| Formula | Space group | Theory | E_f [eV per atom] | experiment |
|---|---|---|---|---|
| Be1 F4 Mg1 | I-4, No. 82 | HSE06 | -3.49 | - |
| Al1 Sc1 | Cmcm, No. 63 | r²SCAN | -0.44 | - |
| As12 Ge31 | R32, No. 155 | r²SCAN | 0.03 | - |
| X2-Y2SiO5 | C2/c, No. 15 | r²SCAN | -3.66 | formation enthalpy = -2868 kJ/mol (high-temperature drop solution calorimetry) |